Relaxed structures from a DFT study of Re on Al's site in AlSb (F-43m)

They can include metastable forms and reference structures, such as a clean host or a free molecule. Learned potentials proposed many of the starting structures, and made any amorphous part.

A periodic cell (Al26ReSb27, charge +1, net moment 1 μB), relaxed in HSE06:
54
Lattice="9.2372 0 -9.2372 0 9.2372 -9.2372 9.2372 9.2372 0" pbc="T T T"
Sb 10.714 10.732 -16.989
Sb 16.935 16.942 -16.951
Sb 13.84 13.843 -16.931
Sb 13.855 10.801 -13.855
Sb 16.92 13.85 -13.853
Sb 10.795 13.852 -13.855
Sb 13.857 16.915 -13.857
Sb 10.781 7.711 -13.844
Sb 7.704 10.778 -13.839
Al 6.17 6.164 -12.3
Al 9.242 9.239 -12.302
Al 12.314 12.311 -12.302
Sb 10.778 4.638 -10.777
Sb 7.7 7.71 -10.768
Sb 13.851 7.71 -10.781
Sb 4.633 10.783 -10.777
Sb 10.779 10.778 -10.766
Sb 7.701 13.846 -10.772
Sb 13.87 13.844 -10.779
Sb 10.78 16.949 -10.757
Sb 16.996 10.739 -10.729
Al 6.165 3.084 -9.201
Al 3.106 6.141 -9.201
Al 9.237 6.169 -9.237
Al 6.159 9.237 -9.235
Al 12.315 9.237 -9.237
Al 9.235 12.307 -9.235
Re 9.231 18.411 -9.239
Sb 7.7 4.638 -7.693
Sb 4.627 7.708 -7.689
Sb 10.772 7.711 -7.704
Sb 7.691 10.779 -7.703
Sb 13.843 10.782 -7.698
Sb 10.774 13.845 -7.702
Al 3.08 3.089 -6.15
Al 12.305 6.164 -6.174
Al 9.23 9.239 -6.17
Al 6.159 12.313 -6.168
Al 6.141 0.043 -6.138
Al 9.204 3.094 -6.144
Al 0.041 6.144 -6.134
Al 6.153 6.161 -6.149
Al 3.083 9.232 -6.15
Sb 4.616 4.626 -4.615
Sb 7.694 7.71 -4.627
Sb 10.772 10.775 -4.636
Al 3.1 0.043 -3.098
Al 0.042 3.095 -3.092
Al 6.159 3.09 -3.085
Al 9.203 6.146 -3.098
Al 3.086 6.165 -3.082
Al 6.154 9.233 -3.088
Al 3.072 3.081 -0.033
Al 6.131 6.137 -0.03

A periodic cell (Al26ReSb27, charge -2), relaxed in HSE06:
54
Lattice="9.2372 0 -9.2372 0 9.2372 -9.2372 9.2372 9.2372 0" pbc="T T T"
Al 12.338 12.314 -18.433
Al 15.449 15.457 -18.434
Sb 17.093 17.08 -17.118
Sb 13.878 13.893 -16.936
Sb 10.93 10.798 -16.766
Al 18.421 15.454 -15.454
Al 15.46 18.431 -15.46
Al 9.271 12.316 -15.366
Al 15.39 12.335 -15.384
Al 12.336 15.402 -15.378
Sb 7.691 10.777 -13.862
Sb 16.957 13.867 -13.852
Sb 10.765 7.674 -13.848
Sb 13.864 10.789 -13.846
Sb 10.78 13.892 -13.837
Sb 13.866 16.982 -13.848
Al 12.303 6.141 -12.298
Al 9.239 9.24 -12.319
Al 15.381 9.249 -12.334
Al 6.164 12.308 -12.306
Al 12.327 12.335 -12.321
Al 18.417 12.254 -12.282
Al 15.384 15.384 -12.323
Al 9.278 15.452 -12.27
Al 12.253 18.429 -12.254
Sb 10.771 4.579 -10.773
Sb 7.7 7.691 -10.773
Sb 13.863 7.689 -10.781
Sb 16.968 10.595 -10.756
Sb 4.608 10.776 -10.777
Sb 10.779 10.789 -10.772
Sb 7.688 13.887 -10.787
Sb 13.858 13.864 -10.748
Sb 10.587 17.077 -10.631
Al 15.436 12.249 -9.299
Al 12.253 15.457 -9.292
Al 9.239 6.131 -9.231
Al 6.152 9.237 -9.232
Al 12.334 9.238 -9.237
Al 9.235 12.35 -9.238
Re 9.365 0.257 -9.114
Sb 7.697 4.578 -7.701
Sb 4.62 7.674 -7.706
Sb 10.777 7.696 -7.697
Sb 7.699 10.788 -7.695
Sb 13.872 10.786 -7.692
Sb 10.782 13.887 -7.693
Al 6.173 6.142 -6.173
Al 12.304 12.312 -6.169
Al 3.135 9.186 -6.096
Al 9.236 9.237 -6.142
Sb 4.617 4.612 -4.621
Sb 7.693 7.688 -4.613
Sb 10.782 10.782 -4.604

A periodic cell (Al26ReSb27, charge +4), relaxed in HSE06:
54
Lattice="9.2372 0 -9.2372 0 9.2372 -9.2372 9.2372 9.2372 0" pbc="T T T"
Sb 10.716 10.722 -17.03
Sb 16.95 16.961 -16.968
Sb 13.857 13.84 -16.93
Al 12.322 9.24 -15.37
Sb 10.764 7.695 -13.856
Sb 13.863 10.796 -13.858
Sb 16.93 13.849 -13.857
Sb 7.697 10.758 -13.847
Sb 10.78 13.831 -13.848
Sb 13.851 16.919 -13.848
Al 12.313 6.186 -12.323
Al 15.382 9.24 -12.32
Al 9.226 9.253 -12.306
Al 12.307 12.322 -12.294
Al 15.39 15.393 -12.311
Sb 10.77 4.647 -10.78
Sb 7.686 7.674 -10.783
Sb 13.854 7.686 -10.777
Sb 10.771 10.747 -10.772
Sb 4.631 10.77 -10.786
Sb 7.7 13.821 -10.78
Sb 13.855 13.833 -10.762
Sb 17.012 10.737 -10.712
Sb 10.75 16.968 -10.719
Al 6.146 3.099 -9.175
Al 3.11 6.139 -9.17
Al 9.231 6.192 -9.232
Al 12.311 9.25 -9.235
Al 6.166 9.262 -9.248
Al 9.239 12.321 -9.24
Re 9.236 18.431 -9.245
Sb 7.698 4.632 -7.694
Sb 4.63 7.706 -7.688
Sb 10.788 7.672 -7.692
Sb 7.701 10.754 -7.699
Sb 13.842 10.754 -7.695
Sb 10.772 13.823 -7.697
Al 3.096 3.095 -6.156
Al 12.316 6.16 -6.154
Al 9.251 9.257 -6.169
Al 6.175 12.334 -6.17
Al 6.138 0.03 -6.139
Al 9.181 3.111 -6.133
Al 0.038 6.147 -6.148
Al 6.154 6.183 -6.145
Sb 4.613 4.623 -4.619
Sb 7.699 7.7 -4.619
Sb 10.784 10.762 -4.629
Al 3.107 0.043 -3.105
Al 0.054 3.115 -3.102
Al 6.156 3.102 -3.103
Al 9.192 6.146 -3.097
Al 3.095 3.123 -0.057
Al 6.145 6.142 -0.044

A periodic cell (Al26ReSb27, charge -4), relaxed in HSE06 with forces of up to 0.12 eV/Å left:
54
Lattice="9.2372 0 -9.2372 0 9.2372 -9.2372 9.2372 9.2372 0" pbc="T T T"
Al 12.285 12.278 -18.42
Al 15.506 15.457 -18.382
Sb 17.168 17.147 -17.171
Sb 13.872 13.873 -16.956
Sb 10.921 10.747 -16.779
Al 18.379 15.447 -15.518
Al 15.491 18.433 -15.5
Al 9.303 12.295 -15.415
Al 15.381 12.335 -15.37
Al 12.348 15.382 -15.389
Sb 10.768 7.633 -13.895
Sb 7.7 10.789 -13.873
Sb 10.788 13.884 -13.854
Sb 16.931 13.909 -13.861
Sb 13.858 17.019 -13.871
Sb 13.884 10.767 -13.843
Al 9.26 9.228 -12.352
Al 12.288 6.137 -12.298
Al 6.186 12.317 -12.298
Al 12.357 12.334 -12.344
Al 18.373 12.274 -12.321
Al 15.381 15.407 -12.341
Al 9.338 15.458 -12.233
Al 12.227 18.437 -12.247
Sb 10.759 4.551 -10.793
Sb 13.879 7.647 -10.769
Sb 7.7 7.714 -10.784
Sb 16.923 10.648 -10.831
Sb 4.608 10.787 -10.785
Sb 10.801 10.791 -10.804
Sb 7.707 13.913 -10.783
Sb 13.862 13.904 -10.782
Sb 10.558 17.144 -10.577
Al 15.426 12.266 -9.361
Al 9.232 6.117 -9.257
Al 12.341 9.225 -9.265
Al 9.238 12.336 -9.253
Al 12.205 15.451 -9.344
Re 9.323 0.396 -9.182
Al 6.137 9.231 -9.228
Sb 7.699 4.551 -7.729
Sb 4.59 7.641 -7.719
Sb 10.78 7.685 -7.713
Sb 7.683 10.796 -7.691
Sb 13.877 10.789 -7.724
Sb 10.779 13.896 -7.713
Al 6.186 6.136 -6.205
Al 9.225 9.228 -6.155
Al 12.306 12.312 -6.197
Al 3.145 9.173 -6.096
Sb 4.62 4.614 -4.63
Sb 7.718 7.649 -4.619
Sb 10.774 10.793 -4.627
Al 6.154 9.203 -3.101

A periodic cell (Al26ReSb27, charge -4, net moment 2 μB), relaxed in HSE06:
54
Lattice="9.2372 0 -9.2372 0 9.2372 -9.2372 9.2372 9.2372 0" pbc="T T T"
Al 12.297 12.26 -18.425
Al 15.49 15.474 -18.374
Sb 17.122 17.154 -17.128
Sb 13.864 13.881 -16.965
Sb 10.895 10.75 -16.807
Al 18.373 15.475 -15.497
Al 15.463 18.402 -15.469
Al 9.301 12.271 -15.401
Al 15.372 12.341 -15.386
Al 12.347 15.385 -15.385
Sb 10.77 7.657 -13.878
Sb 7.687 10.778 -13.877
Sb 13.875 10.769 -13.852
Sb 10.777 13.889 -13.856
Sb 16.944 13.891 -13.875
Sb 13.864 16.97 -13.867
Al 12.292 6.134 -12.295
Al 9.248 9.234 -12.348
Al 6.179 12.317 -12.302
Al 12.345 12.34 -12.35
Al 18.392 12.259 -12.325
Al 15.377 15.394 -12.348
Al 12.255 18.401 -12.275
Al 9.35 15.475 -12.243
Sb 10.76 4.552 -10.784
Sb 7.7 7.692 -10.787
Sb 13.884 7.663 -10.779
Sb 16.918 10.676 -10.827
Sb 4.599 10.776 -10.799
Sb 10.79 10.789 -10.794
Sb 7.704 13.914 -10.787
Sb 13.859 13.887 -10.773
Sb 10.599 17.148 -10.619
Al 12.23 15.474 -9.355
Al 12.347 9.229 -9.253
Al 15.424 12.255 -9.338
Re 9.303 0.34 -9.197
Al 9.241 6.127 -9.249
Al 6.138 9.235 -9.243
Al 9.242 12.354 -9.249
Sb 7.711 4.552 -7.723
Sb 4.609 7.659 -7.719
Sb 10.786 7.687 -7.706
Sb 7.694 10.79 -7.701
Sb 13.885 10.781 -7.706
Sb 10.783 13.911 -7.709
Al 6.193 6.135 -6.199
Al 12.304 12.313 -6.196
Al 3.128 9.211 -6.12
Al 9.237 9.229 -6.147
Sb 4.621 4.612 -4.632
Sb 7.711 7.663 -4.61
Sb 10.789 10.782 -4.617
Al 6.157 9.237 -3.099

A periodic cell (Al26ReSb27, charge -3, net moment 1 μB), relaxed in HSE06:
54
Lattice="9.2372 0 -9.2372 0 9.2372 -9.2372 9.2372 9.2372 0" pbc="T T T"
Al 12.315 12.313 -18.418
Al 15.474 15.451 -18.4
Sb 17.144 17.074 -17.135
Sb 13.873 13.888 -16.933
Sb 10.912 10.798 -16.785
Al 18.4 15.437 -15.465
Al 15.488 18.409 -15.485
Al 9.286 12.316 -15.387
Al 15.378 12.334 -15.37
Al 12.345 15.399 -15.37
Sb 10.762 7.659 -13.863
Sb 7.695 10.781 -13.873
Sb 13.863 17.011 -13.851
Sb 13.869 10.767 -13.842
Sb 10.785 13.887 -13.841
Sb 16.943 13.876 -13.847
Al 12.302 6.147 -12.292
Al 9.245 9.237 -12.332
Al 15.404 9.254 -12.312
Al 6.166 12.301 -12.302
Al 12.342 12.333 -12.331
Al 18.395 12.271 -12.285
Al 15.374 15.395 -12.333
Al 9.308 15.444 -12.247
Al 12.227 18.412 -12.231
Sb 10.766 4.581 -10.774
Sb 7.695 7.698 -10.776
Sb 13.884 7.676 -10.769
Sb 16.964 10.645 -10.765
Sb 4.594 10.779 -10.773
Sb 10.787 10.786 -10.779
Sb 7.691 13.885 -10.783
Sb 13.861 13.876 -10.76
Sb 10.569 17.075 -10.588
Al 15.434 12.266 -9.323
Al 12.236 15.443 -9.311
Al 9.238 6.137 -9.232
Al 6.139 9.236 -9.226
Al 12.345 9.235 -9.239
Al 9.238 12.344 -9.236
Re 9.347 0.292 -9.136
Sb 7.695 4.579 -7.706
Sb 4.601 7.663 -7.709
Sb 10.783 7.698 -7.692
Sb 7.693 10.787 -7.688
Sb 13.889 10.784 -7.699
Sb 10.785 13.88 -7.687
Al 6.175 6.148 -6.175
Al 12.309 12.298 -6.169
Al 3.114 9.197 -6.112
Al 9.233 9.234 -6.131
Sb 4.618 4.611 -4.619
Sb 7.703 7.674 -4.595
Sb 10.776 10.785 -4.593

A periodic cell (Al26ReSb27, charge +4, net moment 2 μB), relaxed in HSE06 with forces of up to 0.12 eV/Å left:
54
Lattice="9.2372 0 -9.2372 0 9.2372 -9.2372 9.2372 9.2372 0" pbc="T T T"
Sb 10.725 10.76 -16.993
Sb 13.859 13.829 -16.928
Sb 16.928 16.934 -16.929
Al 12.327 9.242 -15.384
Al 12.315 15.393 -15.395
Sb 10.773 7.704 -13.85
Sb 13.858 10.79 -13.854
Sb 10.786 13.83 -13.852
Sb 16.931 13.836 -13.855
Sb 13.857 16.903 -13.854
Sb 7.688 10.774 -13.841
Al 6.162 6.153 -12.313
Al 12.321 6.189 -12.327
Al 15.385 9.239 -12.325
Al 9.219 9.261 -12.31
Al 12.303 12.324 -12.297
Sb 10.78 4.647 -10.783
Sb 7.689 7.672 -10.782
Sb 13.849 7.696 -10.777
Sb 10.769 10.74 -10.77
Sb 4.638 10.775 -10.786
Sb 7.7 13.819 -10.778
Sb 13.855 13.835 -10.779
Sb 10.793 16.934 -10.772
Sb 16.976 10.777 -10.727
Al 6.164 9.262 -9.252
Al 6.136 3.114 -9.163
Al 3.114 6.128 -9.169
Al 9.235 6.191 -9.238
Al 12.309 9.258 -9.223
Al 9.238 12.322 -9.236
Re 9.229 18.414 -9.245
Sb 7.694 4.647 -7.689
Sb 4.629 7.704 -7.694
Sb 10.784 7.666 -7.692
Sb 7.706 10.74 -7.702
Sb 13.835 10.769 -7.688
Sb 10.774 13.82 -7.695
Al 9.254 9.257 -6.162
Al 6.177 12.324 -6.17
Al 6.12 0.053 -6.121
Al 3.088 3.097 -6.146
Al 9.175 3.114 -6.138
Al 0.057 6.131 -6.128
Al 6.152 6.19 -6.146
Sb 4.615 4.626 -4.622
Sb 7.703 7.697 -4.62
Sb 10.785 10.769 -4.633
Al 3.118 0.053 -3.114
Al 0.067 3.111 -3.1
Al 6.145 3.106 -3.094
Al 9.19 6.134 -3.103
Al 3.098 3.116 -0.068
Al 6.128 6.131 -0.056

A periodic cell (Al26ReSb27, net moment 2 μB), relaxed in HSE06:
54
Lattice="9.2372 0 -9.2372 0 9.2372 -9.2372 9.2372 9.2372 0" pbc="T T T"
Sb 17.007 16.994 -17.006
Sb 10.826 10.709 -16.868
Sb 13.861 13.868 -16.941
Al 9.253 6.183 -15.399
Al 9.249 12.303 -15.381
Al 15.397 12.326 -15.4
Al 12.321 15.399 -15.394
Sb 13.854 10.804 -13.856
Sb 16.938 13.867 -13.86
Sb 13.857 16.95 -13.852
Sb 10.785 7.694 -13.833
Sb 7.704 10.777 -13.848
Sb 10.779 13.871 -13.847
Al 6.157 6.159 -12.312
Al 9.242 9.237 -12.305
Al 6.162 12.315 -12.315
Al 12.314 12.325 -12.309
Sb 10.77 4.587 -10.762
Sb 7.703 7.694 -10.772
Sb 13.841 7.693 -10.78
Sb 16.895 10.682 -10.838
Sb 4.623 10.779 -10.775
Sb 10.778 10.785 -10.77
Sb 7.695 13.866 -10.781
Sb 13.852 13.865 -10.765
Sb 10.697 16.996 -10.713
Re 9.242 0.119 -9.231
Al 9.237 6.142 -9.235
Al 3.061 6.184 -9.229
Al 15.408 6.18 -9.244
Al 6.162 9.235 -9.237
Al 12.313 9.236 -9.234
Al 3.083 12.292 -9.219
Al 9.236 12.329 -9.238
Al 15.402 12.286 -9.249
Sb 7.708 4.584 -7.705
Sb 4.631 7.694 -7.693
Sb 10.773 7.692 -7.7
Sb 7.696 10.786 -7.702
Sb 13.853 10.779 -7.697
Sb 10.776 13.865 -7.694
Al 6.179 0.011 -6.173
Al 6.166 6.131 -6.175
Al 9.232 9.237 -6.168
Al 12.311 12.317 -6.16
Al 3.127 9.21 -6.106
Sb 4.618 4.612 -4.62
Sb 7.688 7.692 -4.642
Sb 10.77 10.778 -4.626
Al 3.058 0.013 -3.062
Al 3.07 6.131 -3.064
Al 9.224 6.179 -3.077
Al 6.105 9.206 -3.135
Al 9.234 12.299 -3.082

A periodic cell (Al26ReSb27), relaxed in HSE06 with forces of up to 0.11 eV/Å left:
54
Lattice="9.2372 0 -9.2372 0 9.2372 -9.2372 9.2372 9.2372 0" pbc="T T T"
Sb 10.729 10.723 -16.982
Sb 16.969 16.974 -16.966
Sb 13.848 13.855 -16.933
Al 9.246 6.165 -15.388
Al 12.317 9.242 -15.394
Al 9.238 12.304 -15.401
Sb 13.855 10.801 -13.856
Sb 10.778 13.855 -13.862
Sb 13.857 16.957 -13.854
Sb 10.786 7.701 -13.847
Sb 7.706 10.783 -13.841
Sb 16.937 13.855 -13.847
Al 6.159 6.165 -12.315
Al 9.241 9.231 -12.308
Al 15.392 9.242 -12.319
Al 6.164 12.321 -12.309
Al 12.313 12.323 -12.309
Sb 10.783 4.615 -10.781
Sb 7.703 7.692 -10.769
Sb 13.851 7.7 -10.783
Sb 4.631 10.783 -10.77
Sb 10.776 10.781 -10.772
Sb 7.701 13.868 -10.774
Sb 13.864 13.854 -10.772
Sb 16.98 10.724 -10.731
Sb 10.743 16.974 -10.742
Al 6.167 3.065 -9.23
Al 9.238 6.14 -9.236
Al 3.083 6.164 -9.227
Al 15.392 6.163 -9.243
Al 6.162 9.231 -9.235
Al 12.312 9.23 -9.239
Al 3.072 12.303 -9.238
Al 9.236 12.323 -9.237
Re 9.234 18.45 -9.239
Sb 7.694 4.615 -7.69
Sb 4.624 7.7 -7.689
Sb 10.772 7.692 -7.702
Sb 7.698 10.781 -7.7
Sb 13.844 10.78 -7.703
Sb 10.773 13.866 -7.699
Al 6.165 0.032 -6.16
Al 6.155 6.148 -6.156
Al 12.318 6.166 -6.156
Al 9.233 9.231 -6.165
Al 6.164 12.323 -6.161
Al 12.31 12.32 -6.165
Sb 4.618 4.609 -4.619
Sb 7.689 7.7 -4.625
Sb 10.769 10.781 -4.632
Al 3.074 0.032 -3.074
Al 0.004 3.066 -3.071
Al 3.083 6.148 -3.079
Al 9.232 6.164 -3.085

A periodic cell (Al26ReSb27, charge -2, net moment 2 μB), relaxed in HSE06:
54
Lattice="9.2372 0 -9.2372 0 9.2372 -9.2372 9.2372 9.2372 0" pbc="T T T"
Al 12.296 12.314 -18.429
Sb 17.071 16.952 -17.061
Sb 10.773 10.763 -16.927
Sb 13.854 13.867 -16.932
Al 15.472 18.42 -15.47
Al 12.301 9.264 -15.405
Al 9.279 12.318 -15.409
Al 15.382 12.322 -15.381
Al 12.337 15.405 -15.377
Sb 10.773 7.684 -13.878
Sb 7.701 10.78 -13.883
Sb 13.856 10.766 -13.855
Sb 10.784 13.867 -13.858
Sb 16.93 13.87 -13.851
Sb 13.855 17.003 -13.855
Al 12.314 6.168 -12.308
Al 9.24 9.234 -12.339
Al 15.412 9.263 -12.303
Al 6.154 12.287 -12.316
Al 12.331 12.321 -12.328
Al 18.433 12.316 -12.301
Al 9.271 15.391 -12.282
Al 15.376 15.408 -12.333
Al 12.238 18.42 -12.242
Sb 10.777 4.618 -10.777
Sb 7.693 7.705 -10.78
Sb 13.886 7.685 -10.772
Sb 4.587 10.777 -10.771
Sb 10.783 10.773 -10.781
Sb 16.944 10.756 -10.779
Sb 7.687 13.844 -10.787
Sb 13.859 13.87 -10.777
Sb 10.64 16.953 -10.65
Al 15.416 12.312 -9.282
Al 12.276 15.397 -9.27
Re 9.24 0.097 -9.233
Al 9.236 6.156 -9.236
Al 6.133 9.233 -9.233
Al 12.342 9.232 -9.24
Al 9.237 12.318 -9.237
Al 6.198 15.396 -9.2
Sb 7.694 4.617 -7.696
Sb 4.59 7.686 -7.701
Sb 10.782 7.705 -7.693
Sb 7.692 10.773 -7.692
Sb 13.887 10.778 -7.702
Sb 10.789 13.841 -7.685
Al 6.162 6.169 -6.163
Al 12.322 12.286 -6.155
Al 9.207 15.392 -6.191
Al 9.233 9.232 -6.134
Sb 4.619 4.616 -4.618
Sb 7.701 7.683 -4.592
Sb 10.772 10.779 -4.591

A periodic cell (Al26ReSb27, charge -1, net moment 3 μB), relaxed in HSE06:
54
Lattice="9.2372 0 -9.2372 0 9.2372 -9.2372 9.2372 9.2372 0" pbc="T T T"
Al 12.297 12.319 -18.45
Sb 17.05 16.891 -17.033
Sb 10.771 10.79 -16.913
Sb 13.847 13.866 -16.937
Al 15.465 18.425 -15.467
Al 12.3 9.262 -15.406
Al 15.377 12.316 -15.392
Al 12.325 15.406 -15.387
Sb 10.777 7.692 -13.872
Sb 7.699 10.771 -13.884
Sb 13.85 10.767 -13.86
Sb 10.779 13.869 -13.858
Sb 16.919 13.868 -13.861
Sb 13.85 16.986 -13.86
Al 12.316 6.164 -12.314
Al 9.237 9.234 -12.334
Al 15.398 9.259 -12.315
Al 6.143 12.277 -12.328
Al 12.321 12.316 -12.33
Al 18.457 12.338 -12.322
Al 9.228 15.375 -12.308
Al 15.376 15.407 -12.331
Al 12.239 18.426 -12.252
Sb 10.775 4.625 -10.777
Sb 7.688 7.706 -10.784
Sb 13.875 7.69 -10.777
Sb 4.582 10.772 -10.775
Sb 10.781 10.772 -10.785
Sb 16.927 10.795 -10.816
Sb 7.678 13.824 -10.793
Sb 13.852 13.863 -10.783
Sb 10.658 16.896 -10.679
Al 15.404 12.321 -9.265
Re 9.224 0.077 -9.245
Al 9.231 6.163 -9.24
Al 6.133 9.233 -9.238
Al 12.33 9.231 -9.243
Al 9.231 12.304 -9.242
Al 6.177 15.378 -9.232
Al 12.29 15.376 -9.243
Sb 7.691 4.624 -7.701
Sb 4.591 7.691 -7.7
Sb 10.775 7.704 -7.698
Sb 7.683 10.771 -7.696
Sb 13.882 10.769 -7.707
Sb 10.787 13.818 -7.687
Al 9.25 3.095 -6.161
Al 6.15 6.163 -6.164
Al 12.325 12.275 -6.151
Al 9.243 15.37 -6.168
Al 9.227 9.232 -6.147
Sb 4.614 4.61 -4.62
Sb 7.689 7.691 -4.607
Sb 10.764 10.77 -4.597

A periodic cell (Al26ReSb27, charge -1, net moment 1 μB), relaxed in HSE06:
54
Lattice="9.2372 0 -9.2372 0 9.2372 -9.2372 9.2372 9.2372 0" pbc="T T T"
Al 12.307 12.299 -18.456
Sb 17.022 16.997 -17.042
Sb 10.806 10.727 -16.893
Sb 13.854 13.864 -16.941
Al 9.25 12.302 -15.396
Al 15.387 12.319 -15.398
Al 15.428 18.446 -15.435
Sb 10.776 7.686 -13.859
Sb 7.688 10.771 -13.864
Sb 13.85 10.79 -13.86
Sb 10.772 13.864 -13.856
Sb 16.932 13.861 -13.861
Sb 13.851 16.956 -13.86
Al 12.304 6.143 -12.311
Al 9.235 9.232 -12.329
Al 6.151 12.301 -12.318
Al 12.313 12.319 -12.322
Al 18.449 12.29 -12.313
Al 9.238 15.404 -12.304
Al 15.384 15.396 -12.325
Al 12.273 18.446 -12.286
Sb 10.763 4.601 -10.773
Sb 7.69 7.702 -10.78
Sb 13.853 7.685 -10.787
Sb 16.917 10.684 -10.802
Sb 4.602 10.772 -10.784
Sb 10.777 10.769 -10.781
Sb 7.689 13.847 -10.784
Sb 13.849 13.859 -10.775
Sb 10.661 16.996 -10.697
Al 15.404 12.286 -9.264
Al 12.28 15.412 -9.254
Re 9.247 0.114 -9.226
Al 9.232 6.156 -9.24
Al 6.138 9.232 -9.239
Al 12.328 9.232 -9.242
Al 9.232 12.309 -9.24
Al 6.175 15.407 -9.232
Sb 7.699 4.601 -7.71
Sb 4.608 7.686 -7.698
Sb 10.774 7.704 -7.701
Sb 7.688 10.768 -7.699
Sb 13.86 10.774 -7.694
Sb 10.775 13.849 -7.698
Al 6.158 6.143 -6.172
Al 12.317 6.159 -6.156
Al 9.23 9.232 -6.15
Al 12.314 12.305 -6.161
Al 9.222 15.41 -6.187
Al 3.1 9.228 -6.132
Sb 4.615 4.612 -4.62
Sb 7.684 7.686 -4.624
Sb 10.778 10.773 -4.617
Al 6.125 9.229 -3.112

A periodic cell (Al26ReSb27, charge +2, net moment 2 μB), relaxed in DD-RSH-CAM:
54
Lattice="9.2372 0 -9.2372 0 9.2372 -9.2372 9.2372 9.2372 0" pbc="T T T"
Sb 10.709 10.736 -17.011
Sb 13.846 13.844 -16.926
Sb 16.912 16.936 -16.911
Sb 13.854 10.8 -13.856
Sb 10.784 13.845 -13.864
Sb 13.856 16.918 -13.856
Sb 10.781 7.714 -13.84
Sb 7.711 10.779 -13.826
Sb 16.928 13.847 -13.847
Al 6.172 6.164 -12.302
Al 9.244 9.234 -12.295
Al 12.308 12.312 -12.308
Sb 10.775 4.653 -10.775
Sb 7.699 7.702 -10.775
Sb 13.842 7.711 -10.781
Sb 4.651 10.778 -10.766
Sb 10.779 10.784 -10.778
Sb 7.706 13.842 -10.77
Sb 13.865 13.847 -10.783
Sb 10.806 16.938 -10.792
Sb 16.993 10.753 -10.711
Al 6.145 3.101 -9.164
Al 3.115 6.135 -9.17
Al 9.237 6.18 -9.236
Al 6.179 9.234 -9.23
Al 12.296 9.232 -9.244
Al 9.236 12.298 -9.237
Re 9.228 18.375 -9.245
Sb 7.702 4.653 -7.696
Sb 4.637 7.713 -7.69
Sb 10.777 7.7 -7.697
Sb 7.696 10.784 -7.694
Sb 13.824 10.774 -7.706
Sb 10.769 13.839 -7.703
Al 3.08 3.09 -6.153
Al 9.18 3.095 -6.151
Al 12.303 6.161 -6.17
Al 9.229 9.231 -6.177
Al 6.166 12.311 -6.164
Al 6.125 0.083 -6.12
Al 0.059 6.136 -6.123
Al 6.149 6.161 -6.143
Al 3.087 9.217 -6.15
Sb 4.618 4.62 -4.619
Sb 7.695 7.711 -4.628
Sb 10.765 10.774 -4.646
Al 3.117 0.083 -3.112
Al 0.064 3.099 -3.089
Al 6.158 3.093 -3.082
Al 9.187 6.136 -3.109
Al 3.09 6.161 -3.09
Al 6.148 9.218 -3.088
Al 3.089 3.097 -0.066
Al 6.125 6.133 -0.058

A periodic cell (Al26ReSb27, charge +1, net moment 1 μB), relaxed in DD-RSH-CAM:
54
Lattice="9.2372 0 -9.2372 0 9.2372 -9.2372 9.2372 9.2372 0" pbc="T T T"
Sb 10.708 10.725 -16.995
Sb 13.838 13.843 -16.938
Sb 16.935 16.946 -16.95
Sb 13.854 10.794 -13.854
Sb 16.932 13.85 -13.855
Sb 10.78 13.851 -13.855
Sb 13.857 16.931 -13.856
Sb 10.78 7.713 -13.845
Sb 7.706 10.781 -13.837
Al 6.166 6.159 -12.308
Al 9.24 9.237 -12.302
Al 12.316 12.316 -12.306
Sb 10.778 4.643 -10.777
Sb 7.697 7.7 -10.775
Sb 13.849 7.71 -10.78
Sb 4.632 10.783 -10.773
Sb 10.78 10.782 -10.774
Sb 13.871 13.845 -10.771
Sb 7.701 13.85 -10.773
Sb 10.781 16.953 -10.758
Sb 17.001 10.735 -10.724
Al 6.174 3.078 -9.2
Al 3.102 6.144 -9.2
Al 9.236 6.168 -9.236
Al 6.164 9.236 -9.236
Al 12.311 9.237 -9.236
Al 9.236 12.308 -9.237
Re 9.23 18.401 -9.241
Sb 7.699 4.641 -7.691
Sb 4.626 7.71 -7.69
Sb 10.778 7.7 -7.698
Sb 7.694 10.782 -7.698
Sb 13.844 10.783 -7.699
Sb 10.774 13.848 -7.7
Al 3.08 3.087 -6.154
Al 9.204 3.085 -6.155
Al 12.309 6.158 -6.165
Al 3.077 9.234 -6.157
Al 9.233 9.235 -6.171
Al 6.156 12.315 -6.166
Al 6.148 0.05 -6.141
Al 0.041 6.149 -6.139
Al 6.153 6.165 -6.149
Sb 4.62 4.622 -4.618
Sb 7.696 7.71 -4.624
Sb 10.77 10.778 -4.638
Al 3.094 0.051 -3.095
Al 0.043 3.089 -3.083
Al 6.159 3.088 -3.081
Al 3.087 6.165 -3.085
Al 9.203 6.15 -3.092
Al 6.158 9.234 -3.081
Al 3.062 3.073 -0.032
Al 6.134 6.141 -0.03

A periodic cell (Al26ReSb27, charge -2), relaxed in DD-RSH-CAM:
54
Lattice="9.2372 0 -9.2372 0 9.2372 -9.2372 9.2372 9.2372 0" pbc="T T T"
Al 12.337 12.313 -18.431
Al 15.451 15.458 -18.432
Sb 17.096 17.082 -17.121
Sb 13.878 13.894 -16.938
Sb 10.93 10.796 -16.766
Al 18.419 15.454 -15.455
Al 15.461 18.429 -15.462
Al 9.272 12.315 -15.368
Al 15.39 12.335 -15.384
Al 12.336 15.402 -15.379
Sb 7.691 10.777 -13.864
Sb 16.958 13.867 -13.851
Sb 10.764 7.673 -13.849
Sb 13.863 10.789 -13.847
Sb 10.779 13.892 -13.837
Sb 13.866 16.983 -13.848
Al 12.303 6.141 -12.298
Al 9.239 9.24 -12.319
Al 15.381 9.25 -12.334
Al 6.163 12.308 -12.306
Al 12.326 12.335 -12.321
Al 18.415 12.253 -12.281
Al 15.384 15.384 -12.323
Al 9.28 15.453 -12.269
Al 12.251 18.428 -12.252
Sb 10.77 4.578 -10.773
Sb 7.7 7.691 -10.773
Sb 13.865 7.689 -10.781
Sb 16.969 10.592 -10.755
Sb 4.606 10.776 -10.778
Sb 10.779 10.789 -10.772
Sb 7.688 13.889 -10.787
Sb 13.859 13.864 -10.748
Sb 10.585 17.08 -10.627
Al 15.437 12.248 -9.3
Al 12.251 15.457 -9.294
Al 9.239 6.13 -9.231
Al 6.152 9.237 -9.232
Al 12.335 9.238 -9.237
Al 9.234 12.351 -9.239
Re 9.364 0.26 -9.115
Sb 7.697 4.576 -7.702
Sb 4.619 7.673 -7.707
Sb 10.777 7.697 -7.697
Sb 7.7 10.788 -7.695
Sb 13.873 10.786 -7.692
Sb 10.782 13.888 -7.693
Al 6.173 6.142 -6.173
Al 12.304 12.312 -6.169
Al 3.136 9.185 -6.095
Al 9.236 9.237 -6.141
Sb 4.617 4.612 -4.62
Sb 7.693 7.687 -4.611
Sb 10.782 10.782 -4.603
